Calculated properties

Formula	Space group	Case	Functional	Remark	Result	experiment
monoclinic GeSi2N4(010) surface	P21/m, No. 11	thickness t = 5.9 Å	PBE+D3(BJ)	doubtful: it includes the strain energy of another functional's geometry	surface energy 2.6 J/m²	-
hexagonal Al2CO(11-20) surface	P-6m2, No. 187	thickness t = 6.9 Å	HSE06@PBE	-	electron affinity 2.6 eV	-
orthorhombic W2MoSi6	C222, No. 21	-	PET-MAD-S 1.6 (machine-learned potential)	-	lowest optical phonon at the zone centre (negative if imaginary) 150.8 cm⁻¹	-
monoclinic HfSSe	Cm, No. 8	-	PBE+D3(BJ)	doubtful	mean electron effective mass 0.48 electron masses	-
trigonal Ag5Hg	P3m1, No. 156	gold incorporated on the silver sublattice (Au_Ag) (site 6 of 10), x_Au = 2.5%	GGA-PBE	-	density of states within about 0.4 eV of the Fermi level 0.243 states/eV per atom	-
tetragonal Cu3Se2	P-421m, No. 113	-	GGA-PBEsol	-	formation energy -0.1 eV per atom	formation enthalpy -94.6 kJ/mol (powder, 298.15 K, EMF)
rhombohedral In4AlPAs4	R3m, No. 160	-	PET-MAD-S 1.6 (machine-learned potential)	-	shear modulus (Hill average) 27.92 GPa; Young's modulus (Hill average) 72.57 GPa; Poisson's ratio (Hill average) 0.299; Vickers hardness (empirical estimate) 4.216 GPa; longitudinal speed of sound in a polycrystal 4.383 km/s; transverse speed of sound in a polycrystal 2.345 km/s	-
Sn2S3Se	Pmc21	sheet, 2 layers	PBEsol+D3(BJ)	doubtful	electron affinity 5.2 eV	-